Calculated properties

crystal & symmetry & system & method & result & lab value \\
\hline
CaNb2O6 & Pbcn & - & HSEsol & volume 12 Å³/atom & volume = 12.41 Å³/atom (diffraction) \\
alpha-KHF2 & I4/mcm & on the r2SCAN structure & RPA & formation energy -2.4 eV/atom & formation enthalpy = -920.1 kJ/mol (tetragonal, 298 K) \\
α-Li2IrO3 & C2/m & - & BLYP & net magnetic moment 0.0 μB/atom & - \\
Tl2O & R-3m & - & DFT-r2SCAN & formation energy -0.7 eV/atom & formation enthalpy = -178 kJ/mol, or -0.615 eV/atom (hexagonal, 298 K) \\
full-Heusler Fe2MnSi & - & - & DFT-PBEsol & volume 11 Å³/atom & volume = 10.92 Å³/atom (diffraction) \\
IrSn2 & Fm-3m & - & optB86b-vdW & lattice constant a 6.393 Å & a = 6.338 Å (fluorite type) \\
TlInP2Se6 & P-1 & - & vdW-DF3-opt2 & volume 26 Å³/atom & volume = 26.06 Å³/atom (175 K, diffraction) \\
anti-CdI2-type Ta2C & - & - & PBE0 & volume 14 Å³/atom & volume = 13.77 Å³/atom (293 K, diffraction) \\